DFT results

PtPdSe$_2$S$_2$, 2D sheet, +1.5% uniaxial strain along the shortest lattice vector, other dimensions fixed by r²SCAN (remark: doubtful) => electron affinity (EA) 4.54 eV
tetragonal Ba$_2$AlNbO$_6$ (P4/mmm) by PBE (remark: without LO-TO splitting) => highest Γ-point phonon frequency 642 cm-1
orthorhombic TiNbRu$_2$ (Pmma), (001) biaxial strain, ε = -2% by PBE => V/N 15.0 Å³/atom
ScGaAs2 (P3m1) by PBEsol (remark: without LO-TO splitting) => highest Γ-point phonon frequency 292 cm-1
trigonal ordered ZnS$_{0.5}$Se$_{0.5}$ (P3m1), +2% [11$\bar{2}$0] uniaxial strain by PBE => V/N 22.1 Å³/atom
monoclinic ordered InP$_{0.75}$As$_{0.25}$ (Cm) by PBEsol+D3 (remark: doubtful: it includes the strain energy of another functional's geometry) => ΔE$_f$ -0.21 eV atom⁻¹
monoclinic SnCdO$_2$ (P2$_1$/m) by PBE+D3(BJ) => V/N 17.1 Å³/atom
trigonal Si$_2$CGe (P3m1) by r²SCAN => electronic DOS in a window of about ±0.2 eV centered on the Fermi energy 0.177 states/eV per atom
HfSSe, sheet by PBEsol => electron affinity (EA) 5.08 eV
IrTe2 (P-3m1) by PBE+D3(BJ) => unit-cell parameter a 3.939 Å, c-axis lattice parameter 5.289 Å, ρ 10.46 g/cm^3, average nearest-neighbour interatomic distance 2.657 Å, shortest Ir nearest-neighbour distance 2.657 Å, longest Ir–neighbour distance in the first coordination sphere 2.657 Å [expt.: a = 3.932, c = 5.397 Å (trigonal 1T (CdI2-type), single crystal, 300 K, powder XRD), density 10.3 g/cm³ (X-ray density)]
ordered NiSe$_{0.5}$Te$_{0.5}$, 2D sheet, +2.4% uniaxial strain along the shortest lattice vector, other dimensions fixed by PBEsol (remark: doubtful) => vacuum work function 4.91 eV
trigonal CaZn$_2$P$_2$ (P$\bar{3}$m1), (10$\bar{1}$0) biaxial strain, ε = -1.5% by PBE0 => calculated VBM–CBM gap 2.03 eV
orthorhombic Cr$_4$PtSi (Pccm) by PBE => unit-cell parameter a 5.643 Å, cell length b 5.692 Å, c-axis lattice parameter 4.933 Å
Li2TaNbO6 (R-3), +3% shear strain between [11-20] and [1-100] by PBE => strain-induced change in total energy 3.267 meV atom⁻¹, shear stress component 3.208 GPa
tetragonal CaNi$_2$P$_2$ (I4/mmm) by PET-MAD-S 1.6 (machine-learned potential) => frequency of the lowest Γ-point optical mode (negative values denote imaginary frequencies) 122.3 cm-1
rhombohedral ordered In$_{1.5}$Ga$_{0.5}$O$_3$ (R32) by PBEsol => ρ 7.073 g/cm^3, average nearest-neighbour interatomic distance 2.053 Å, unit-cell parameter a 5.392 Å, c-axis lattice parameter 28.54 Å
Ti3Mo3Co7 (R3m), +1.5% biaxial strain in the (11-20) plane by r²SCAN => V/N 12.7 Å³/atom
hexagonal ordered ZrSe$_{0.5}$Te$_{1.5}$ (P$\bar{6}$m2), ordered P3m1 structure with 15% unlike-atom pairs by LDA (remark: doubtful: it includes the strain energy of another functional's geometry) => relative energy taking the P3m1 atomic ordering with 20% unlike-species pairs as zero 12.87 meV atom⁻¹
NiCuAl2 (P4/mmm) by PBEsol => bulk modulus B 153 GPa
ε-InSe, (0001) biaxial strain, ε = -3% by PBE+D4 => V/N 28.1 Å³/atom
Bi₂SSeTe (R3m) by optB88-vdW => V/N 31.1 Å³/atom
Hf$_2$AlC MAX phase (P6$_3$/mmc) by r²SCAN (remark: doubtful) => V/N 16.5 Å³/atom
SrMg2Pb (P4/mmm) by r²SCAN => unit-cell parameter a 3.910 Å, c-axis lattice parameter 7.949 Å, ρ 4.693 g/cm^3, average nearest-neighbour interatomic distance 3.308 Å
monoclinic Pt$_2$ZrGeN$_4$ (Cm) by PBEsol => average distance from the Pt site to its 3 nearest neighbors 2.079 Å
monoclinic Zr$_2$Ti$_2$Si$_3$Ge (Pm), (100) biaxial strain, ε = -1.2% by PW91 => calculated VBM–CBM gap 0.00 eV
rhombohedral ordered AlP$_{0.5}$As$_{0.5}$ (R3m) by MACE-MPA-0+D3(BJ) (machine-learned potential) => bulk modulus B 96 GPa
hexagonal Pt$_2$Si$_3$ (P6$_3$/mmc), (0001) biaxial strain, ε = -1.6% by MACE-MPA-0 (machine-learned potential) => V/N 15.7 Å³/atom
beta-GeTe by PBEsol => ρ 6.460 g/cm^3, average nearest-neighbour interatomic distance 2.952 Å, unit-cell parameter a 5.905 Å, average distance from the Ge site to its 6 nearest neighbors 2.952 Å [expt.: density 6.16 g/cm³ (cubic, 298 K), a = 5.986 Å (NaCl type)]
tetragonal PbCaHf$_2$O$_6$ (I$\bar{4}$2m) by PBE => reciprocal of the direction-averaged inverse hole effective mass 1.435 m0
rhombohedral Sc$_2$InAlO$_6$ (R3), ordered R3 structure with 23% unlike-atom pairs by LDA => ρ 5.026 g/cm^3, average nearest-neighbour interatomic distance 1.979 Å, unit-cell parameter a 5.168 Å, c-axis lattice parameter 28.08 Å
Mg3CdZn2S6 (P3m1) by HSE06@PBE => calculated VBM–CBM gap 2.87 eV
alpha-PbO$_2$, (100) biaxial strain, ε = +1% by PET-OMAD-S+D3(BJ) (machine-learned potential) => V/N 13.6 Å³/atom [expt.: unstrained PbO2 (Pbcn): volume 13.49 Å³/atom (diffraction)]